First-principles data

IOU (C2/m, No. 12) by r2SCAN+rVV10 => volume 27.8 Å³ per atom
Co5Cr2Ir (Amm2, No. 38) by DFT (r2SCAN) => volume 11.7 Å³ per atom
PdPt2Zn (P4/mmm) by DFT (r2SCAN) => volume 14.6 Å³ per atom
Cl6RbYZn (P-31c, No. 163) by r2SCAN+rVV10 => volume 30.1 Å³ per atom
BaBi2 (C2/m, No. 12) by r2SCAN+rVV10 => volume 39.1 Å³ per atom
NpH2Br6 (Pnnm) by r2SCAN+rVV10 => volume 28.0 Å³ per atom
CsPS6Ta (P2_1/c, No. 14) by r2SCAN+rVV10 => volume 26.1 Å³ per atom; vs measured: volume = 26.44 Å³/atom (293 K, diffraction)
Co3FeSi4Y2 (P-4m2, No. 115) by DFT (r2SCAN) => volume 14.5 Å³ per atom
Ce2Li3Se6Ti (C2/m, No. 12) by DFT (r2SCAN) => volume 23.8 Å³ per atom
B12SnSr (Fm-3m, No. 225) by DFT (r2SCAN) => volume 10.5 Å³ per atom
Zr3Ru (Immm) by DFT (r2SCAN) => volume 20.1 Å³ per atom
Cu3F12HgRb4 (Im-3m, No. 229) by r2SCAN+U => volume 14.8 Å³ per atom